CCr3N3Ru [P3m1]
functional: GGA-PBEsol
formation energy per atom: -0.3 eV atom⁻¹

SSe7W4 [Cm], -1% biaxial strain in the (001) plane
functional: PBE+D3(BJ)
hole conductivity effective mass (directional harmonic mean): 0.790 m0
strain-induced change in total energy: 1.932 meV atom⁻¹
average in-plane stress (tensile positive): -1.537 GPa

Mo2SSe3 [P3m1], +3.6% uniaxial strain along [0001], other dimensions held
functional: GFN1-xTB (tight binding)
remark: doubtful: it relaxed to a cell whose proportions differ from the given one's by over 8%
electron effective mass m*: 0.88 m0

AsBrMg2 [R3m]
functional: DFT-LDA
arithmetic mean of the Voigt and Reuss shear moduli: 9.29 GPa
aggregate Young's modulus Y (VRH): 25.27 GPa
elastic stiffness constant C11: 61.67 GPa
elastic stiffness constant C12: 38.47 GPa
elastic stiffness constant C13: 15.79 GPa
elastic stiffness constant C33: 33.51 GPa

TiSi [Pm-3m], at 1.5 GPa
functional: GGA-PBE
DOS within ~0.2 eV of EF: 1.575 states/eV per atom
mean Fermi velocity ⟨vF⟩: 2.558 10⁵ m/s

GaPt2 [P-62m]
functional: DFT-LDA
lowest Γ-point phonon frequency excluding acoustic modes (imaginary reported as negative): 47.81 cm^-1

tetragonal O3PbTi [P4mm]
functional: PBE+U
bulk modulus: 65 GPa
experiment: bulk modulus = 88 GPa (tetragonal perovskite, single crystal, Brillouin light scattering)

cubic CaCl3K
functional: GGA-PBE
formation energy per atom: -2.2 eV atom⁻¹
experiment: CaCl3K (orthorhombic, Pnma): formation enthalpy = -1244.3 kJ/mol (298 K)

AgAlRe2 [P4/mmm]
functional: r2SCAN+rVV10
DOS within ~0.2 eV of EF: 0.898 states/eV per atom
mean Fermi velocity ⟨vF⟩: 4.226 10⁵ m/s

BrKO3 [R3m]
functional: DFT-LDA
hole conductivity effective mass (directional harmonic mean): 0.775 m0

Br2O5Ru2Sr3 [I4/mmm], -3% biaxial strain in the (001) plane
functional: r²SCAN
DOS within ~0.4 eV of EF: 0.570 states/eV per atom

Al2BiLaO6 [R32], +1.5% biaxial strain in the (0001) plane
functional: GGA-PBE
ε⊥ (normal to the (0001) plane): -0.706 %

Dy6GeMn23 [Fm-3m]
functional: GGA-PBE
remark: 4f levels left out
theoretical gap between occupied and unoccupied bands at the sampled k-points (may overestimate the band gap, reported as 0 below 0.1 eV): 0.00 eV

Ag3Ba2LaO6 [P4/mmm]
functional: r²SCAN
remark: doubtful
DOS within ~0.4 eV of EF: 0.110 states/eV per atom

InBC [P63/mmc]
functional: SCAN
DOS within ~0.2 eV of EF: 0.224 states/eV per atom

Si2GeO6 [C222], +3% biaxial strain in the (100) plane
functional: GGA-PBEsol
strain-induced change in total energy: 13.05 meV atom⁻¹
average in-plane stress (tensile positive): 4.842 GPa

GeHfSiTi [Pm], -3% biaxial strain in the (001) plane
functional: GGA-PBEsol
cell parameter a: 5.015 angstrom
b lattice parameter: 3.567 angstrom
lattice parameter c: 7.438 angstrom
ρ_calc: 8.648 g/cm3
mean nearest-neighbour distance: 2.500 angstrom
minimum first-shell coordination distance d_min of Hf: 2.567 angstrom

rhombohedral BiFeO3
functional: GGA-PBE
remark: doubtful
theoretical band-gap energy: 1.0 eV

Se3TeW2, atomically thin sheet, +0.8% biaxial strain in its plane
functional: HSE
theoretical minimum direct band gap: 1.829 eV

Co4Cs2O7Zn2 [P4_2/mnm]
functional: PBE+U
largest on-site spin moment: 2.650 μ_B

delta-Ga2O3
functional: PBE0@PBE
theoretical band-gap energy: 4.5 eV
experiment: Ga2O3 (monoclinic beta, C2/m): band gap = 4.56 eV (ceramic, UV-vis absorption)

Ir7Si6V4 [Im-3m]
functional: GGA-PBE
formation energy per atom: -0.5 eV atom⁻¹

TaNbO5 [P2/m], -2.4% biaxial strain in the (001) plane
functional: GGA-PBEsol
volume: 17 A^3/atom

C3GeSi3Sn [Pmm2], -1.5% uniaxial strain along [100]
functional: PET-MAD-S 1.6 (machine-learned potential)
strain-induced change in total energy: 2.485 meV atom⁻¹
uniaxial stress σ (positive in tension): -4.120 GPa

MgS2Sn [P4mm]
functional: rev-vdW-DF2
ρ_calc: 3.521 g/cm3
mean nearest-neighbour distance: 2.552 angstrom
cell parameter a: 4.908 angstrom
lattice parameter c: 4.055 angstrom
average distance from the S site to its 4 nearest neighbors: 2.634 angstrom

GeN4Sn2 [P2_1/m], +2% uniaxial strain along [001], other dimensions held
functional: HSE06@PBE
theoretical band-gap energy: 1.6 eV

Br12PtRb4Ti [P-3m1]
functional: r²SCAN
theoretical band-gap energy: 1.6 eV

F2Ge [Pnma]
functional: PBE+D3(BJ)
theoretical minimum direct band gap: 4.397 eV

AsNbPTa [Pc], -0.8% biaxial strain in the (010) plane
functional: MACE-MPA-0 (machine-learned potential)
strain-induced change in total energy: 2.915 meV atom⁻¹
average in-plane stress (tensile positive): -3.630 GPa

CuCr2S2Te2 [Cm]
functional: MACE-MPA-0 (machine-learned potential)
remark: without LO-TO splitting
top zone-centre optical mode: 327 cm^-1

Ba2BiMn2Sb3 [I4mm], +1.5% biaxial strain in the (001) plane
functional: GGA-PBE
total magnetic moment per atom: 0.0 μB per atom

In4NSb3 [P-43m]
functional: GGA-PBE
DOS within ~0.2 eV of EF: 0.389 states/eV per atom